Computed values

We ran r2SCAN on Mo3CP in Cmcm, orthorhombic and found that its atomic volume is 13 A^3/atom.
We ran r2SCAN+U on MnCrI5 in I-4, tetragonal and found that its atomic volume is 36 A^3/atom.
When Ni2CuZn in I-4m2 is calculated with r2SCAN, the atomic volume is 11 A^3/atom.
When Tm2Au in Pnma, orthorhombic is calculated with r2SCAN, the atomic volume is 25 A^3/atom.
We ran r2SCAN+rVV10 on PdI3Cl in Cc, monoclinic and found that its atomic volume is 33 A^3/atom.
We ran PBE on NiMn2Cl6 in C2/m, monoclinic and found that its atomic volume is 22 A^3/atom.
In the lab, Mn(HPO4)(OH) (C2/c) shows a volume of 9.76 Å³/atom (diffraction). We ran r2SCAN+U+rVV10 on Mn(HPO4)(OH) in Cc, monoclinic and found that its atomic volume is 10 A^3/atom.
When NaMn2TlAs2 in P4/nmm, tetragonal is calculated with r2SCAN, the atomic volume is 23 A^3/atom.
Experiment gives SrCaSiO4 (Pna21) a volume of 13.21 Å³/atom (diffraction). When SrCaSiO4 in P2_1/c, monoclinic is calculated with HSE06, the atomic volume is 13 A^3/atom.
When SrAl2Sn2 in P-3m1, trigonal is calculated with r2SCAN, the atomic volume is 28 A^3/atom.
We ran r2SCAN+rVV10 on MnFeO3 in Pnma, orthorhombic and found that its atomic volume is 11 A^3/atom.
We ran PBE on Li2Rh2Be15 in P-6m2, hexagonal and found that its atomic volume is 9 A^3/atom.
When Cs2CaLuI6 in P-6m2 is calculated with r2SCAN, the atomic volume is 45 A^3/atom.
We ran r2SCAN on MgNb2N4 in Cc, monoclinic and found that its atomic volume is 12 A^3/atom.
We ran r2SCAN on K3Cu3MnF12 in P-1, triclinic and found that its atomic volume is 14 A^3/atom.
In the lab, K2NaScF6 (Fm-3m) shows a volume of 15.20 Å³/atom (diffraction). When elpasolite K2NaScF6 is calculated with HSE06, the atomic volume is 15 A^3/atom.
Experiment gives TeO2 (P41212) a volume of 14.66 Å³/atom (diffraction). When TeO2 in P2_1/c, monoclinic is calculated with r2SCAN+rVV10, the atomic volume is 16 A^3/atom.
When Mo2O3 in Fddd is calculated with r2SCAN+U, the atomic volume is 13 A^3/atom.
We ran r2SCAN on ZrH3 in R-3c, rhombohedral and found that its atomic volume is 7 A^3/atom.
When Li3Fe5O8 in P1, triclinic is calculated with r2SCAN+U, the atomic volume is 11 A^3/atom.
When SrMn(PO4)2 in C2/c, monoclinic is calculated with r2SCAN+U, the atomic volume is 12 A^3/atom.
When LiWO2 in F-43m, cubic is calculated with r2SCAN, the atomic volume is 9 A^3/atom.
When ThNi4Be5Si4 in I4/mcm is calculated with r2SCAN, the atomic volume is 11 A^3/atom.
We ran r2SCAN on ZnCr5S8 in I-4m2, tetragonal and found that its atomic volume is 18 A^3/atom.